DFT results

| Compound | Symmetry | System | observed | Method | Remark | Result |
|---|---|---|---|---|---|---|
| AlPO4 | I-4 | +2% biaxial strain in the (001) plane, other dimensions held | - | DFT (r2SCAN) | - | mean distance to the closest neighbouring atom 1.562 angstrom; distance from oxygen to the closest atom in its first coordination shell 1.527 angstrom; longest O bond length in the first coordination shell 1.527 angstrom |
| ordered Sn0.25Si0.25Ge0.5 | #156 | +2.4% axial strain in the [1-100] direction | - | DFT (PBE) | - | E_strain 4.143 meV per atom; uniaxial normal stress (compression negative) 2.191 GPa |
| ordered W0.75Mo0.25Se2 | #25 | - | - | PBE+D3(BJ) | - | lattice constant a 3.280 angstrom; lattice parameter b 12.77 angstrom; lattice parameter c 5.682 angstrom; ρ 8.922 g/cm^3; mean distance to the closest neighbouring atom 2.533 angstrom; distance from tungsten to the closest atom in its first coordination shell 2.530 angstrom |
| LaAgSTe | P21/c | -1.6% biaxial strain in the (010) plane | - | DFT (LDA) | - | E_strain 4.550 meV per atom; average in-plane stress (tensile positive) -1.953 GPa |
| Cu3S4 | Fd-3m | - | - | SCAN | - | calculated E_gap 0.0 eV |
| lanthanum bismuth aluminum oxide (LaBiAl2O6) | #121 | - | - | DFT (PBEsol) | without LO-TO splitting | highest optical phonon frequency at Γ 741 cm⁻¹ |
| indium gallium aluminum nitride (In3Ga2AlN6) | #156 | +1.5% axial strain in the [11-20] direction | - | DFT (PBE) | - | calculated smallest direct gap 0.268 eV |
| lead iron tantalum oxide (Pb2FeTaO6) | #123 | biaxially strained by +1% in the (100) plane | - | MACE-MPA-0 (machine-learned potential) | - | volume 13 A^3/atom |
| Ba4Zr3SnO12 | P4/mmm | +1% biaxial strain in the (001) plane | - | MACE-MPA-0 (machine-learned potential) | - | volume 15 A^3/atom |
| Sc2VS4Cl2 | I4/mmm | - | - | DFT (PBE) | - | lattice constant a 7.138 angstrom; lattice parameter c 10.10 angstrom; ρ 2.194 g/cm^3; mean distance to the closest neighbouring atom 2.397 angstrom |
| cristobalite-type BAsO4 | I-4 | +3% uniaxial strain along [110], other dimensions held | - | DFT (PBE) | - | mean distance to the closest neighbouring atom 1.524 angstrom; distance from oxygen to the closest atom in its first coordination shell 1.484 angstrom; longest O bond length in the first coordination shell 1.485 angstrom |
| TiCo2Be intermetallic | #225 | - | - | DFT (PBE) | - | ⟨vF⟩ 3.326 10⁵ m/s |
| ordered Mg0.5Zn0.5Se | #156 | +2.25% axial strain in the [11-20] direction | - | DFT (r2SCAN) | - | volume 25 A^3/atom |
| HfCo2Cu intermetallic | #156 | lattice fixed to that of TiCo2Cu | - | PW91 | - | electronic density of states near the Fermi level (within about 0.2 eV) 0.706 states/eV per atom; ⟨vF⟩ 3.323 10⁵ m/s; spin polarization near the Fermi level -37.27 %; maximum local spin moment 1.603 μB |
| ordered Ge0.75Si0.25 | #166 | biaxially strained by +1% in the (0001) plane | - | Tersoff (force field) | - | E_strain 2.588 meV per atom; average in-plane stress (tensile positive) 1.862 GPa |
| CaCu5-type YCu5 | #191 | biaxially strained by -1% in the (0001) plane | - | DFT (PBEsol) | - | E_strain 2.108 meV per atom; average in-plane stress (tensile positive) -2.021 GPa |
| AgIn intermetallic | #12 | (001) plane strained biaxially by +3%, remaining dimensions unchanged | - | DFT (r2SCAN) | without LO-TO splitting | highest optical phonon frequency at Γ 142 cm⁻¹ |
| TaWS4 | P-6m2 | -1.5% biaxial strain in the (0001) plane | - | PBE+D3(BJ) | - | lattice constant a 3.179 angstrom; lattice parameter c 12.07 angstrom; ρ 7.747 g/cm^3; mean distance to the closest neighbouring atom 2.426 angstrom; distance from tantalum to the closest atom in its first coordination shell 2.440 angstrom; longest Ta bond length in the first coordination shell 2.440 angstrom |
| Nb2CS2 | - | sheet | - | DFT (PBE) | - | work function φ 5.5 eV |
| HfZrSnO6 | P3m1 | at 5 GPa | - | DFT (PBEsol) | - | calculated smallest direct gap 3.014 eV |
| indium selenide (InSe) | - | sheet, ε = +4% along the shortest lattice translation, zero transverse strain | - | LDA (VWN) | - | direction-averaged hole mass mh (harmonic mean) 0.688 m0 |
| Ga2AlBAs4 | #156 | -1.5% axial strain in the [1-100] direction | - | PET-OMAD-S (machine-learned potential) | without LO-TO splitting | highest optical phonon frequency at Γ 596 cm⁻¹ |
| CuTaRuCo5 | Pmm2 | on the lattice of TiTaRuCo5 | - | DFT (PBEsol) | - | electronic density of states near the Fermi level (within about 0.2 eV) 1.228 states/eV per atom; spin polarization near the Fermi level -45.72 %; maximum local spin moment 1.609 μB |
| H2TaNbO6 | R3 | - | - | PBE+D3(BJ) | - | lattice constant a 4.940 angstrom; lattice parameter c 14.83 angstrom; ρ 5.912 g/cm^3; mean distance to the closest neighbouring atom 1.620 angstrom |
| strontium zirconium lead oxide (Sr2ZrPbO6) | #123 | - | - | DFT (LDA) | - | formation enthalpy -2.8 eV per atom |
| Si7C | C2/m | +1.5% biaxial strain in the (001) plane | - | DFT (r2SCAN) | - | longest C bond length in the first coordination shell 2.144 angstrom; lattice strain perpendicular to the (001) planes -0.672 % |
| Mg5S3Se2 | R3m | - | - | PET-MAD-S 1.6 (machine-learned potential) | without LO-TO splitting | highest optical phonon frequency at Γ 402 cm⁻¹ |
| Ti5C2N3 | #139 | - | - | PET-OMat-S (machine-learned potential) | without LO-TO splitting | highest optical phonon frequency at Γ 621 cm⁻¹ |
| aluminum tantalum oxide (AlTaO4) | #12 | ordered P-1 structure with 65% unlike-atom pairs | - | MACE-MPA-0 (machine-learned potential) | - | formation enthalpy -3.0 eV per atom |
| TiCoPtAl intermetallic | #47 | - | - | revPBE | - | volume 14 A^3/atom |
| L12 ScPt3 | - | - | - | DFT (PBEsol) | - | electronic density of states near the Fermi level (within about 0.2 eV) 0.673 states/eV per atom; ⟨vF⟩ 3.918 10⁵ m/s; Drude plasma energy ħω_p averaged over directions 4.886 eV; ρ0λ averaged over transport directions 10.14 10⁻¹⁶ Ω m² |
| wurtzite BP | P63mc | - | BP (zinc blende, F-43m): highest zone-centre phonon = 794 cm⁻¹ (300 K, Raman scattering) | DFT (PBEsol) | without LO-TO splitting | highest optical phonon frequency at Γ 807 cm⁻¹ |